Compound, Space group, System, measured, Theory, Remark, Result
layered perovskite MoSr2O4, No. 139, -1.6% biaxial strain in the (100) plane, "unstrained MoSr2O4 (K2MgF4 type, I4/mmm): a = 3.92, c = 12.84 Å", PBEsol, -, lattice constant c 12.60 angstrom; crystallographic density Dx 5.921 g/cm³; avg. NN distance rNN 2.090 angstrom; minimum first-shell coordination distance d_min of O 1.907 angstrom; longest O bond length in the first coordination shell 2.074 angstrom; strain along the (100) plane normal 0.925 %
Ag2Ga, P-62m, -, -, PBE, -, cell length a 7.824 angstrom; lattice constant c 2.946 angstrom; crystallographic density Dx 9.105 g/cm³; avg. NN distance rNN 2.767 angstrom
tetragonal ordered InAs0.5Sb0.5, No. 115, -, -, MACE-MPA-0 (machine-learned potential), -, shear modulus (VRH average) 18.38 GPa; isotropic Young's modulus in the Voigt–Reuss–Hill (VRH) scheme 48.57 GPa; single-crystal elastic constant C11 75.84 GPa; single-crystal elastic constant C12 22.95 GPa; single-crystal elastic constant C13 38.11 GPa; single-crystal elastic constant C33 58.37 GPa
AlB3N2Sb2, P3m1, -, -, SevenNet-0 (machine-learned potential), -, formation energy 0.1 eV/atom
tetragonal NiCoSc2O6, No. 99, -, -, PBEsol, -, mean atomic volume 11 Å3/atom
tetragonal PNbS4, No. 82, -, -, PBEsol, without LO-TO splitting, highest phonon wavenumber at q = 0 (without LO–TO splitting) 435 1/cm
orthorhombic ordered Ta0.5Nb0.5WS4, No. 25, -, -, PBE+D3(BJ), -, DOS within ~0.4 eV of EF 0.344 states/eV per atom
trigonal SnTiS4, No. 156, -, -, GW (G₀W₀@PBE), -, calculated electronic band gap 1.3 eV
sulvanite-type Cu3TaSe4, P-43m, +2.4% uniaxial strain along [111], -, r²SCAN, -, "frequency of the lowest Γ-point optical mode (negative values denote imaginary frequencies) 74.72 1/cm; orientationally averaged electronic relative permittivity εr,∞ 6.502; mean long-wavelength refractive index 2.550; extraordinary minus ordinary refractive index 0.025"
orthorhombic CdSrS2O8, No. 38, on the lattice of CaCdS2O8, -, PBEsol+D3(BJ), -, average electron effective mass 0.49 mₑ
orthorhombic PdPt3Fe4, No. 65, +0.5% biaxial strain in the (010) plane, -, PET-OMat-S (machine-learned potential), -, mean atomic volume 14 Å3/atom
TiMoAlC, P-3m1, at 6 GPa, -, revPBE, -, mean atomic volume 13 Å3/atom
tetragonal CuGd2O4, No. 139, -, -, PBE, -, total magnetic moment per atom 2.0 μ_B/atom
TlAlSe2, I4/mcm, -, "a = 8.131, c = 6.325 Å", LDA, -, crystallographic density Dx 6.688 g/cm³; avg. NN distance rNN 2.585 angstrom; cell length a 7.862 angstrom; lattice constant c 6.254 angstrom; mean distance d_avg of the 4 nearest atoms from the Al site 2.405 angstrom
tetragonal Al2HgTe4, No. 82, -, -, HSE06@PBE, -, calculated Eg (direct) 1.917 eV
monoclinic Zr2SbAs3S12, No. 6, -, -, r²SCAN, -, formation energy -0.6 eV/atom
hexagonal BN, -, -, -, rev-vdW-DF2, -, average electron effective mass 0.53 mₑ
monoclinic ordered WTaGe0.5Si3.5, No. 6, -, -, r²SCAN, doubtful: it includes the strain energy of another functional's geometry, formation energy -0.3 eV/atom
anosovite-type Ta3N5, -, -, volume = 12.73 Å³/atom (diffraction), SevenNet-l3i5 (machine-learned potential), -, mean atomic volume 13 Å3/atom
cubic SnTiBa2O6, No. 225, -, -, PBEsol, without LO-TO splitting, highest phonon wavenumber at q = 0 (without LO–TO splitting) 751 1/cm
InScSb2Se6, -, isolated sheet, -, HSEsol, -, calculated electronic band gap 1.1 eV
monoclinic CoCdSeTe, No. 8, -, -, PBEsol, -, crystallographic density Dx 6.146 g/cm³; avg. NN distance rNN 2.428 angstrom; cell length a 7.095 angstrom; b-axis length 4.149 angstrom; lattice constant c 7.316 angstrom; conventional unit-cell parameter β 108.5 deg
orthorhombic ordered Ta1.5Nb0.5Se8I, No. 22, -, -, PBEsol, -, cell length a 12.76 angstrom; b-axis length 13.31 angstrom; lattice constant c 13.38 angstrom; crystallographic density Dx 6.295 g/cm³; avg. NN distance rNN 2.523 angstrom; minimum first-shell coordination distance d_min of Ta 2.582 angstrom
rhombohedral ordered InP0.25As0.75, No. 160, -, -, GFN1-xTB (tight binding), -, single-crystal elastic constant C44 13.02 GPa
Nb3W4, Cm, -, -, PET-OMat-S (machine-learned potential), -, shear modulus (VRH average) 75.90 GPa; isotropic Young's modulus in the Voigt–Reuss–Hill (VRH) scheme 205.8 GPa
hexagonal ReVS2Te2, No. 187, on the lattice of NbReS2Te2, -, rev-vdW-DF2, -, avg. NN distance rNN 2.551 angstrom; mean distance d_avg of the 6 nearest atoms from the V site 2.674 angstrom
monoclinic AgLaSTe, No. 14, -, -, PBE, -, formation energy -1.3 eV/atom
orthorhombic In4Au, No. 68, +2% biaxial strain in the (010) plane, -, PBEsol, -, mean atomic volume 24 Å3/atom
GaAlPAs, Pmm2, -2.4% uniaxial strain along [010], -, PBEsol, without LO-TO splitting, highest phonon wavenumber at q = 0 (without LO–TO splitting) 431 1/cm
tetragonal SnZrPb2O6, No. 99, -, -, BLYP, -, mean atomic volume 15 Å3/atom
orthorhombic ordered Hf0.25Zr0.75O2, No. 65, at 2 GPa, -, HSE06@PBE, -, calculated electronic band gap 5.4 eV
MgZr2O5, Cmcm, -, -, PBEsol, -, calculated electronic band gap 4.3 eV